Q: What does vdW-DF3-opt2 give for NaZnSeH (R-3m, rhombohedral)?
A: The calculated smallest direct gap is 1.988 eV.

Q: What does HSEsol give for rock-salt NaF (Fm-3m) (-3% biaxial strain in the (111) plane)?
A: The calculated smallest direct gap is 8.710 eV.
When unstrained NaF (Fm-3m) is measured, the band gap is 11.5 eV.

Task: estimate the PBEsol result for B4P2AsSb (Amm2, orthorhombic) (external pressure of 5 GPa) (remark: without LO-TO splitting).
Answer: highest zone-center phonon 774 cm⁻¹

Task: estimate the PBEsol result for BeHg3S4 (P-43m, cubic).
Answer: formation energy -0.4 eV per atom

Task: estimate the r2SCAN result for scheelite-type PbWO4 (I4_1/a, tetragonal) (initial symmetry I41/a).
Answer: lattice constant a 5.481 Å, lattice constant c 12.03 Å, density 8.363 g/cm³, mean distance to the nearest neighbour 1.925 Å and shortest distance from W to another atom 1.787 Å
When it is measured, a = 5.46, c = 12.002 Å (1 K, diffraction) and the density is 8.2 g/cm³ (single crystal).

Q: What does r2SCAN give for Co3NiCu8 (P-3m1, trigonal)?
A: The density of states within about 0.4 eV of the Fermi level is 0.547 states/eV per atom, the spin polarisation near the Fermi level is -43.83 %, the highest zone-centre vibration of the computed cell is 274.2 cm⁻¹, the largest spin moment on one atom is 1.932 μB and the energy of mixing from NiCu2 and CoCu2 in the P-3m1 structure is 3.955 meV/atom.

Q: What does PBEsol give for HgP2 (Pna21) (-1.5% uniaxial strain along [001]) (remark: without LO-TO splitting)?
A: The highest zone-center phonon is 460 cm⁻¹.

Q: What does r²SCAN+rVV10 give for RuGe2 (C2/m, monoclinic) (-1% uniaxial strain parallel to [100])?
A: The density of states within about 0.2 eV of the Fermi level is 0.199 states/eV per atom, the energy relative to the unstrained cell is 1.533 meV/atom and the uniaxial stress, positive in tension is -3.152 GPa.